Q: What does SevenNet-0 (machine-learned potential) give for TaRhPtPd (I-4m2)?
A: The mean atomic volume is 15.5 Å3/atom.

Task: estimate the BEEF-vdW result for InAl$_{4}$P$_{4}$N (R3m).
Answer: mean atomic volume 19.8 Å3/atom

Q: What does PET-MAD-S 1.6+D3(BJ) (machine-learned potential) give for Sc2AlN3 (Immm) (-0.5% uniaxial strain along [001])?
A: The mean atomic volume is 10.2 Å3/atom.

Task: estimate the r²SCAN result for Zr$_{3}$Al (Pmmn).
Answer: mean atomic volume 21.2 Å3/atom
In the lab, Zr3Al (Pm-3m) shows a volume of 21.18 Å³/atom (diffraction).